First-principles data

* Hf4MgGaN2 [P-6m2]: optB88-vdW atomic volume 16.3 Å^3/atom
* RhN2 [Pnnm], under uniaxial strain of +1.6% in the [010] direction: DFT-r2SCAN atomic volume 9.3 Å^3/atom
* BaMoO4 [I4_1/amd]: DFT-PBEsol atomic volume 18.7 Å^3/atom [experimental value: BaMoO4 (I41/a): volume = 16.67 Å³/atom (298 K, diffraction)]
* FrLi3S2 [P-3m1]: DFT-HSE06 atomic volume 34.0 Å^3/atom
* PdCo2Pt5Ni2 [P2/m], under uniaxial strain of -2% in the [100] direction: DFT-r2SCAN atomic volume 13.5 Å^3/atom
* Ruddlesden–Popper Li2SrNb2O7 [I4/mmm], ε_biax = -0.5% in the (001) plane: DFT-PBEsol atomic volume 11.6 Å^3/atom [experimental value: unstrained Li2SrNb2O7 (I4/mmm): volume = 11.76 Å³/atom (diffraction)]
* CSi4 [I4_1/amd]: DFT (LDA) atomic volume 15.4 Å^3/atom
* C7H10N2O2 [P-1], external pressure of 4 GPa: r2SCAN+D3(BJ) atomic volume 7.0 Å^3/atom [experimental value: C7H10N2O2 (P-1) at ambient pressure: volume = 9.08 Å³/atom (diffraction)]
* In4B3N2As5 [R3m]: PET-OMat-S (machine-learned potential) atomic volume 18.0 Å^3/atom
* Na2CN2 [C2/m], +1% biaxial strain in the (001) plane: DFT-r2SCAN atomic volume 12.9 Å^3/atom
* LaPd [Cmcm]: MACE-MPA-0 (machine-learned potential) atomic volume 26.0 Å^3/atom
* CSe2 [P42/mnm], at 4 GPa: optB88-vdW atomic volume 23.0 Å^3/atom
* YS [F-43m]: DFT-PBEsol atomic volume 27.6 Å^3/atom [experimental value: YS (Fm-3m): volume = 20.65 Å³/atom (diffraction)]
* Y2Zn2Tl [P4/mbm]: DFT-HSE06 atomic volume 23.2 Å^3/atom
* KNaCdSnS4 [I-4]: PET-OMat-S (machine-learned potential) atomic volume 28.1 Å^3/atom
* Heusler DyPd2Pb: DFT-r2SCAN atomic volume 20.1 Å^3/atom